DFT results

Within HSE06+D3(BJ), C20H12I2N4O4 [No. 9] (remark: doubtful: the cell isn't fully relaxed) is found to have a volume of 11.8 Å³/atom.

Within r2SCAN, CeReIn5 [P4/mmm] is found to have a volume of 24.2 Å³/atom.

Within HSE06, Ti7Ni6 [No. 166] ((0001) in-plane biaxial strain of +1.5%) (remark: doubtful: the cell's symmetry or starting geometry may have kept it from a lower structure) is found to have a volume of 13.5 Å³/atom.

Within PET-MAD-S 1.6+D3(BJ) (machine-learned potential), C6H6O7 [P212121] is found to have a volume of 9.2 Å³/atom. Experimentally, C6H6O7 (P212121) has a volume of 9.64 Å³/atom (292 K, diffraction).

ordered Cu2Al0.5In0.5S3 [No. 8] (+1% axial strain in the [001] direction) was studied in CHGNet 0.3.0 (machine-learned potential), where its volume equals 19.3 Å³/atom.

V3Mn4Ge [No. 166] was studied in MACE-MPA-0 (machine-learned potential), where its volume equals 12.0 Å³/atom.

NaGaHfTe4 [No. 8] was studied in SevenNet-0 (machine-learned potential), where its volume equals 32.1 Å³/atom.

Within PBEsol, Co3Rh2PtNi2 [No. 8] is found to have a volume of 12.0 Å³/atom.

Within SevenNet-0 (machine-learned potential), AgAu3O4 [No. 2] (P-1 ordered phase, 46% dissimilar pairs) is found to have a volume of 16.8 Å³/atom.

Hf6AlGa [P-6m2] was studied in PBEsol, where its volume equals 19.5 Å³/atom.

Within PBEsol, Ca7Bi3O2 [No. 139] ((001) in-plane biaxial strain of +2.4%) is found to have a volume of 24.9 Å³/atom.

Within rev-vdW-DF2, SiSbTe3 [Cm] (Cm order with 33% unlike pairs) is found to have a volume of 29.0 Å³/atom.

Ti3Nb2V2N7 [No. 160] was studied in PBEsol, where its volume equals 9.4 Å³/atom.

InGa3Al2As2Sb4 [No. 1] (P1 ordered phase, 36% dissimilar pairs) was studied in r2SCAN, where its volume equals 27.7 Å³/atom.

V5Al2C3 [No. 166] was studied in HSE06, where its volume equals 11.0 Å³/atom.

Hf2OCl5 [I4/mmm] was studied in r2SCAN, where its volume equals 27.3 Å³/atom.

Sc2Au2Cd3 [No. 12] was studied in PET-MAD-S 1.6 (machine-learned potential), where its volume equals 20.6 Å³/atom.

Ba2MnB2O6 [C2/m] (spins alternating (010) planes) was studied in MS1, where its volume equals 13.2 Å³/atom.

Within PBEsol, SbAl7P2As6 [Pm] is found to have a volume of 23.0 Å³/atom.

Within r2SCAN, calcite-type InBO3 (-2% axial strain in the [1-100] direction) is found to have a volume of 10.5 Å³/atom. Measurements on unstrained InBO3 (R-3c) find a volume of 10.36 Å³/atom (296 K, diffraction).

Within PBEsol+SOC, TiRu3 [Pm-3m] is found to have a volume of 13.8 Å³/atom.

Within MS0, SrPdBr6 [No. 148] is found to have a volume of 31.3 Å³/atom.

Within PBEsol, Np3Se4 [No. 220] (+1.2% axial strain in the [001] direction) is found to have a volume of 22.4 Å³/atom. When unstrained Np3Se4 (I-43d) is measured, the volume is 24.56 Å³/atom (diffraction).

Within MACE-MPA-0+D3(BJ) (machine-learned potential), C2Cl4 [No. 14] (at 2 gigapascals) (remark: doubtful: it relaxed to a cell whose proportions differ from the given one's by over 8%) is found to have a volume of 19.6 Å³/atom.